Q: What does r2SCAN give for tetragonal HfRh<sub>4</sub>Ga<sub>3</sub> (P4/mmm)?
A: The volume per atom is 14 Å^3/atom.

Task: estimate the r2SCAN result for rhombohedral BaY<sub>2</sub>Pt<sub>9</sub> (R-3m).
Answer: volume per atom 19 Å^3/atom

Q: What does r2SCAN give for monoclinic Ag<sub>5</sub>Se<sub>2</sub>F<sub>2</sub> (C2/m)?
A: The volume per atom is 19 Å^3/atom.

Task: estimate the r2SCAN result for MnNi2Ir (I-4m2).
Answer: volume per atom 12 Å^3/atom

Q: What does r2SCAN give for monoclinic Sc<sub>2</sub>V<sub>2</sub>C<sub>3</sub> (C2/m)?
A: The volume per atom is 12 Å^3/atom.

Q: What does r2SCAN+rVV10 give for rhombohedral Ni(ClO<sub>4</sub>)<sub>2</sub> (R-3)?
A: The volume per atom is 12 Å^3/atom.

Q: What does r2SCAN give for litidionite (KNaCuSi<sub>4</sub>O<sub>10</sub>)?
A: The volume per atom is 13 Å^3/atom.
Measurements on it find a volume of 13.44 Å³/atom (diffraction).

Task: estimate the r2SCAN result for Mg6AuAl2 (P-62m).
Answer: volume per atom 20 Å^3/atom

Q: What does r2SCAN give for KAuF4 (I4/mcm)?
A: The volume per atom is 17 Å^3/atom.
In the lab, KAuF4 (I4/mcm) shows a volume of 17.01 Å³/atom (diffraction).

Q: What does r2SCAN give for TaNiIrZn (F-43m)?
A: The volume per atom is 14 Å^3/atom.

Task: estimate the r2SCAN result for tetragonal Ca<sub>2</sub>CoIr<sub>3</sub>Ge<sub>4</sub> (P-4m2).
Answer: volume per atom 18 Å^3/atom

Q: What does r2SCAN give for hexagonal Er<sub>2</sub>Ni<sub>12</sub>As<sub>7</sub> (P-6)?
A: The volume per atom is 13 Å^3/atom.
Measurements on it find a volume of 13.69 Å³/atom (diffraction).

Task: estimate the r2SCAN+rVV10 result for orthorhombic Ba<sub>2</sub>SmInSe<sub>5</sub> (Cmc2<sub>1</sub>).
Answer: volume per atom 30 Å^3/atom
Experiment gives it a volume of 29.67 Å³/atom (153 K, diffraction).

Task: estimate the r2SCAN+rVV10 result for orthorhombic CsAg<sub>4</sub>Cl<sub>7</sub> (Immm).
Answer: volume per atom 24 Å^3/atom

Q: What does r2SCAN give for rhombohedral Ag<sub>2</sub>Ga<sub>6</sub>Al (R3)?
A: The volume per atom is 18 Å^3/atom.

Q: What does r2SCAN+rVV10 give for Sr3IrSb3 (C2/m)?
A: The volume per atom is 30 Å^3/atom.